First-principles data

* zinc-blende GaBi, -2% (110) biaxial strain: GGA-PBE (remark: without LO-TO splitting) highest zone-center phonon 178 cm⁻¹
* tetragonal SnO: PBE+D3(BJ) (remark: without LO-TO splitting) highest zone-center phonon 450 cm⁻¹
* Mo2Zr2C3N (space group R-3m): PET-MAD-S 1.6 (machine-learned potential) (remark: without LO-TO splitting) highest zone-center phonon 638 cm⁻¹
* ordered HgS0.5Se0.5 (space group P3m1), (0001) in-plane biaxial strain of -3.6%, no out-of-plane cell relaxation: PBEsol+D3(BJ) (remark: without LO-TO splitting) highest zone-center phonon 305 cm⁻¹
* ordered Si0.5Ge0.5 (space group Ama2), [100] axis strained uniaxially by +1.6%: Tersoff (force field) (remark: without LO-TO splitting) highest zone-center phonon 492 cm⁻¹; vs experiment: Si0.5Ge0.5 (diamond-type random alloy, Fd-3m): highest zone-centre phonon = 490 cm⁻¹ (film, 300 K, Raman scattering)
* In3Na5O4 (space group I4/mmm): MACE-MPA-0 (machine-learned potential) (remark: without LO-TO splitting) highest zone-center phonon 411 cm⁻¹
* YLu3Ni4Sb4 (space group P-43m): GGA-PBEsol (remark: without LO-TO splitting) highest zone-center phonon 219 cm⁻¹
* La2NiHfO6 (space group P4/mmm): MACE-MPA-0 (machine-learned potential) (remark: without LO-TO splitting) highest zone-center phonon 692 cm⁻¹
* GaAl2Sb2As (space group P3m1): GGA-PBE (remark: without LO-TO splitting) highest zone-center phonon 338 cm⁻¹
* Ba3ZrNb2O9 (space group P4/mmm): MACE-MPA-0 (machine-learned potential) (remark: without LO-TO splitting) highest zone-center phonon 603 cm⁻¹
* Ag3In2Sn (space group P4/mmm): GGA-PBEsol (remark: without LO-TO splitting) highest zone-center phonon 126 cm⁻¹
* In2GaAs3 (space group Imm2): PET-OMat-S (machine-learned potential) (remark: without LO-TO splitting) highest zone-center phonon 233 cm⁻¹
* vacancy-ordered double perovskite Cs2TeCl6 (space group Fm-3m), +2% biaxial strain in the (001) plane: r²SCAN (remark: without LO-TO splitting) highest zone-center phonon 278 cm⁻¹; vs experiment: unstrained Cs2TeCl6 (Fm-3m): highest zone-centre phonon = 289 cm⁻¹ (single crystal, Raman)
* Sc2GaN3 (space group P-3m1): GGA-PBE (remark: without LO-TO splitting) highest zone-center phonon 632 cm⁻¹
* MnCrTi2O6 (space group R3): MACE-MPA-0 (machine-learned potential) (remark: without LO-TO splitting) highest zone-center phonon 709 cm⁻¹
* trigonal BaSi2, shear strain of +4.5% between the [11-20] and [0001] directions: PBE+D3 (remark: without LO-TO splitting) highest zone-center phonon 411 cm⁻¹; vs experiment: BaSi2 (orthorhombic, Pnma): highest zone-centre phonon = 486 cm⁻¹ (film, Raman microscopy)